First-principles data

DFT (PBEsol) predicts that cubic silver tantalate (cell parameters taken from KTaO3) has a min. optical phonon freq. at Γ (imag. as negative) of -57.09 cm^-1, a mean high-frequency relative permittivity of 6.806, a zero-frequency electronic refractive index (directional average) of 2.609 and a birefringence (ne − no) of 0.000.
DFT (PBEsol) predicts that AuCuAl4 (Cccm, #66) has a cell parameter a of 5.035 angstrom, a unit-cell parameter b of 8.746 angstrom, a lattice parameter c of 8.627 angstrom, a density of 6.442 g cm⁻³ and a nearest-neighbor distance averaged over all atoms of 2.587 angstrom.
MACE-MPA-0 (machine-learned potential) gives InLiS (P4/mmm, #123) a mean atomic volume of 22.6 A^3/atom.
DFT (PBE) gives Ta2NbW3 (Cmmm) (-1% biaxial strain in the (001) plane) an electronic DOS in a window of about ±0.2 eV centered on the Fermi energy of 0.737 states/eV per atom.
DFT (PBE) gives orthorhombic nickel germanide (Pnma, #62) (under biaxial strain of +2% in the (001) plane) (remark: doubtful) a strain energy of 7.398 meV/atom.
In experiments on ZnTe (F-43m), the volume is 28.08 Å³/atom (diffraction). DFT-LDA predicts that zinc telluride has a mean atomic volume of 27.1 A^3/atom.
Measurements on HfSiO4 (hafnon, zircon type, I41/amd) find a density of 7 g/cm³. r2SCAN meta-GGA gives hafnium silicate (P63mc, #186) a density of 3.263 g cm⁻³, a nearest-neighbor distance averaged over all atoms of 1.671 angstrom, a cell parameter a of 5.802 angstrom, a lattice parameter c of 9.446 angstrom and a mean distance d_avg of the 4 nearest atoms from the Hf site of 1.931 angstrom.
DFT (PBEsol) predicts that spinel magnesium chromite (remark: not the ground state) has a net magnetic moment μ of 0.86 μB per atom.